Computed values

crystal  space group  system  method  ΔG_pbx (pH 7, 0 V) [eV per atom]  fraction of non-O, non-H atoms dissolved or released as gas at pH 7 and 0 V [%]  Pilling–Bedworth ratio for the O-containing solids formed at pH 7 and 0 V
MnP-type NiSi  Pnma  pH: 7  a Pourbaix diagram (r²SCAN, with tabulated energies of ions and oxides)  1.56  50  0.0
Mg2Cr3N5  R-3m  pH: 7  a Pourbaix diagram (r²SCAN, with tabulated energies of ions and oxides)  1.26  70  0.8
CoB  Pnma  pH: 7  a Pourbaix diagram (r²SCAN, with tabulated energies of ions and oxides)  1.27  100  0.0
La15Pt44B16  P4/mmm  pH: 7  a Pourbaix diagram (r²SCAN, with tabulated energies of ions and oxides)  0.96  41  0.0
Ni2GaAl  Fm-3m  pH: 7  a Pourbaix diagram (r²SCAN, with tabulated energies of ions and oxides)  0.99  0.00  1.7
TiZnGa2  P4/mmm  pH: 7  a Pourbaix diagram (r²SCAN, with tabulated energies of ions and oxides)  1.72  0.00  1.7
ReB3  P-6m2  pH: 7  a Pourbaix diagram (r²SCAN, with tabulated energies of ions and oxides)  1.95  75  0.0
CaTb3Y12N16  Im-3m  pH: 7  a Pourbaix diagram (r²SCAN, with tabulated energies of ions and oxides)  1.83  100  0.0
MgCd3Te4  I-42m  pH: 7  a Pourbaix diagram (r²SCAN, with tabulated energies of ions and oxides)  0.20  12  0.0
SrHf8C2N8  P2/m  pH: 7  a Pourbaix diagram (r²SCAN, with tabulated energies of ions and oxides)  1.78  58  1.1
YHf2Zr10C8O8  R-3m  pH: 7  a Pourbaix diagram (r²SCAN, with tabulated energies of ions and oxides)  1.45  43  1.1
Mo20FeSi42  P2  pH: 7  a Pourbaix diagram (r²SCAN, with tabulated energies of ions and oxides)  2.51  68  0.8